crystal; symmetry; observed; theory; band gap by QSGW with the vertex [eV]; least direct gap by QSGW with the vertex [eV]
t-tellurium; -; band gap 0.32 eV (298 K), band gap 0.32 eV (trigonal, quoted from earlier literature); QSGW with the vertex; 0.56; 0.59
rock-salt PbTe; Fm-3m; band gap 0.31 eV (direct), smallest direct gap 0.32 eV (rocksalt, 300 K, direct); QSGW with the vertex; 1.11; 1.11
beta-dimagnesium silicide; -; band gap 0.77 eV (antifluorite, 0 K), smallest direct gap 2.17 eV; QSGW with the vertex; 0.69; 2.54
monoclinic ScGa3N4; Cm; -; QSGW with the vertex; 3.91; 4.01
monoclinic ZnInSiAs3; Cm; -; QSGW with the vertex; 0.94; 0.94
KNb3O8; P21/m; KNb3O8 (Cmcm): band gap 3.7 eV (powder); QSGW with the vertex; 6.34; 6.39
trigonal Ca2In2S5; P-3m1; -; QSGW with the vertex; 2.44; 2.44
trigonal SrBi2O6; P-31m; band gap 1.93 eV (PbSb2O6 type); QSGW with the vertex; 3.72; 3.88
monoclinic CsSbCl4; C2/m; -; QSGW with the vertex; 5.77; 6.14
InGaSeS; P-3m1; -; QSGW with the vertex; 2.20; 2.20
orthorhombic ScInS3; Cmc2_1; -; QSGW with the vertex; 3.16; 3.25
triclinic LiCdBO3 (lithium cadmium borate); P-1; -; QSGW with the vertex; 6.20; 6.20